First-principles data

According to PBEsol+DMFT, hexagonal IrFeAs [#189] has a calculated bandgap energy of 0.00 eV.
At the r2SCAN meta-GGA level, Fe2Co3Sn [P-3m1] shows a calculated bandgap energy of 0.00 eV.
According to HSE06 hybrid DFT, monoclinic WMoZr6N12 [#8] has a calculated bandgap energy of 2.53 eV.
At the SOGGA11 level, triclinic C6H14N4O4Te2 [#2] shows a calculated bandgap energy of 1.73 eV.
At the DD-RSH-CAM+SOC level, C2H4N2Te2 [P21/c] shows a calculated bandgap energy of 2.29 eV.
At the DFT (PBEsol) level, monoclinic Al7GaN2As6 [#6] shows a calculated bandgap energy of 0.00 eV.
According to r2SCAN meta-GGA, orthorhombic Al4CoLa [#63] has a calculated bandgap energy of 0.00 eV.
According to r2SCAN meta-GGA, trigonal In2AgAuNi [#156] (-3% uniaxial strain along [11-20]) has a calculated bandgap energy of 0.00 eV.
At the DD-RSH-CAM level, Xe [P63/mmc] (at 8 GPa) shows a calculated bandgap energy of 8.91 eV. In the lab, Xe (solid, Fm-3m) at ambient pressure shows a band gap of 9.3 eV (55 K).
According to HSE06 hybrid DFT, hexagonal AuAgCs2Se2 [#187] (on the lattice of Cs2AgAuTe2) has a calculated bandgap energy of 0.00 eV.
According to HSE06 hybrid DFT, cubic Al2NiPt [#225] has a calculated bandgap energy of 0.00 eV.
At the B3PW91 level, trigonal zinc antimonate [#162] shows a calculated bandgap energy of 3.44 eV. As measured, ZnSb2O6 (tri-rutile, P42/mnm) has a band gap of 3.38 eV (single crystal, optical absorption).
According to HSE06 hybrid DFT, CuGaSi2O6 [R3] (at 10 GPa) has a calculated bandgap energy of 2.85 eV.
According to SCAN+rVV10, rhombohedral InAlS2 [#166] has a calculated bandgap energy of 0.00 eV.
At the DFT-LDA level, triclinic C8H12S4 [#2] (at 4.5 GPa) shows a calculated bandgap energy of 1.19 eV.
According to HSE06 hybrid DFT, rhombohedral Sc4Ba3O9 [#148] (-1% biaxial strain in the (0001) plane) (remark: doubtful: the cell's symmetry or starting geometry may have kept it from a lower structure) has a calculated bandgap energy of 5.03 eV.
According to mTASK, monoclinic AsFCl2 [#8] has a calculated bandgap energy of 5.00 eV.
According to rev-vdW-DF2, Ta5W4Mo [P4/mmm] has a calculated bandgap energy of 0.00 eV.
At the HSE12s level, tetragonal AlMoTi2 [#123] shows a calculated bandgap energy of 0.00 eV.
At the r2SCAN meta-GGA level, orthorhombic PbFeSi [#46] (remark: not the ground state) shows a calculated bandgap energy of 0.00 eV.
At the sX-LDA level, rhombohedral Lu3O [#167] shows a calculated bandgap energy of 0.00 eV.
According to r²SCAN+D4, monoclinic Zn2MgCa3N2Sb2 [#6] has a calculated bandgap energy of 0.19 eV.
At the DFT-LDA level, orthorhombic IrNb5 [#65] (at 4 GPa) shows a calculated bandgap energy of 0.00 eV.
According to HSE06+D3(BJ), WMo3S7Te [P3m1] has a calculated bandgap energy of 0.80 eV.